- CaYTeSe (space group #160): rev-vdW-DF2 theoretical Eg 0.00 eV
- hafnium oxide (space group #29), +1.2% shear strain between [100] and [010]: HSEsol theoretical Eg 5.89 eV [measured: unstrained HfO2 (monoclinic, P21/c): band gap 5.7 eV]
- Rb2LaBiTe3S (space group #6): CAM-B3LYP theoretical Eg 4.57 eV
- NiAl3 (space group P-1): DFT (r2SCAN) theoretical Eg 0.00 eV [measured: NiAl3 (Pnma): band gap 0 eV (metallic, no gap)]
- LiSr2AgO4 (space group #123), +3% uniaxial strain along [001]: hybrid DFT (HSE06) theoretical Eg 2.31 eV
- W5MoN6 (space group P-6m2): BEEF-vdW theoretical Eg 0.00 eV
- AlHI (space group #71): hybrid DFT (HSE06) theoretical Eg 0.99 eV
- SnTaNbS6 (space group Cm): mTASK theoretical Eg 0.46 eV
- K2ThGeSeS3 (space group #6), on the lattice of K2ThSnSeS3: DD-r2SCANH+SOC theoretical Eg 3.11 eV
- CsLi2Cl3 (space group #115): hybrid DFT (HSE06) theoretical Eg 6.84 eV
- BaIn2 (space group #74), -1.5% biaxial strain in the (001) plane: hybrid DFT (HSE06) theoretical Eg 0.00 eV
- VZrCN (space group #129): vdW-DF-C09 theoretical Eg 0.00 eV
- CdZnSSe (space group R3m): DFT (LDA) theoretical Eg 0.86 eV [measured: Cd0.5Zn0.5S0.5Se0.5 (wurtzite, P63mc): band gap 2.43 eV (film, 300 K, optical transmission)]
- CuAgCoBr4 (space group #82), +1.5% uniaxial strain along [110]: hybrid DFT (HSE06) theoretical Eg 3.08 eV
- defect chalcopyrite cadmium indium telluride (space group #82): hybrid DFT (HSE06) theoretical Eg 1.65 eV [measured: band gap 1.2 eV (295 K, photocurrent spectroscopy)]
- Hf2ZrN2 (space group #160): DFT (r2SCAN) theoretical Eg 0.00 eV